Computed values

We ran SCAN on eta-AuSn4 (Ccce) and found that its unit-cell edge length a is 6.498 Å, its lattice constant b is 11.855 Å and its lattice parameter c is 6.513 Å. Measurements on it find a = 6.516 Å (298 K, Bond X-ray diffractometry, on the paper's own axes).
When MnP-type platinum monogermanide (Pnma) is calculated with PBE+D3, the unit-cell edge length a is 5.765 Å, the lattice constant b is 3.706 Å and the lattice parameter c is 6.098 Å. In the lab, it shows a = 5.75, b = 3.72, c = 6.11 Å (powder, X-ray diffraction, on the paper's own axes).